Within PBEsol, ScInN2 (space group Pmm2) (-1.5% biaxial strain in the (001) plane) is found to have a calculated energy gap of 1.2 eV.
Within PET-OMAD-S (machine-learned potential), tetragonal GaAlP₂ (space group P-4m2) is found to have a shear modulus (VRH average) of 43.54 GPa, an E_VRH of 110.7 GPa, an elastic stiffness coefficient c11 of 148.1 GPa, an elastic stiffness coefficient c12 of 32.45 GPa, an elastic stiffness coefficient c13 of 61.09 GPa and an elastic stiffness coefficient c33 of 120.2 GPa.
Within PBEsol, Cd4S3Se (space group Pm) is found to have a length of lattice vector a of 9.901 Å, a b of 4.168 Å, a lattice parameter c of 9.912 Å, a crystal density of 5.082 g/cc, an average nearest-neighbor distance of 2.535 Å and a β angle of the conventional unit cell of 93.50 degrees.
Within MACE-MPA-0 (machine-learned potential), rhombohedral ZrMoCN (space group R3m) is found to have a lowest q = 0 optical phonon frequency ν_opt (minus sign if imaginary) of 86.69 cm^-1.
trigonal Zn₂SSe (space group P3m1) (under uniaxial strain of +1% in the [11-20] direction) was studied in Stillinger-Weber (force field), where its lowest q = 0 optical phonon frequency ν_opt (minus sign if imaginary) equals 97.83 cm^-1.
Within LDA, WMoSe4 (space group P-3m1) (at 6 GPa) is found to have a calculated Eg (direct) of 1.416 eV. As measured, WMoSe4 (alloy, P63/mmc) at ambient pressure has a smallest direct gap of 1.6 eV (80 K, reflectance).
Within PBEsol, trigonal Ag₂PbAsI (space group P3m1) is found to have a lowest q = 0 optical phonon frequency ν_opt (minus sign if imaginary) of 29.57 cm^-1.
Within LAK, cubic magnesium dioxide (+1% (110) biaxial strain) is found to have an energy relative to the unstrained structure of 1.545 meV per atom and an average in-plane stress (tensile positive) of 3.036 GPa.
Within LDA, pseudobrookite-type magnesium dititanate (under +6.75% shear between [010] and [001]) is found to have a calculated energy gap of 2.7 eV. As measured, unstrained MgTi2O5 (pseudobrookite, Cmcm) has a band gap of 3.4 eV.
Within GW (G0W0@PBE), cubic perovskite TlCaF₃ (using the CsCaF₃ cell parameters) is found to have a calculated energy gap of 7.0 eV.
Within r2SCAN, tetragonal La₂Mn₂O₃Se₂ (space group I4/mmm) (under uniaxial strain of -1% in the [100] direction) is found to have a net spin moment of 0.0 μB per atom.
Within PBE+D3(BJ), monoclinic HfPtS₄ (space group P2/m) (under uniaxial strain of +1% in the [100] direction) is found to have a V/N of 20 Å³ per atom.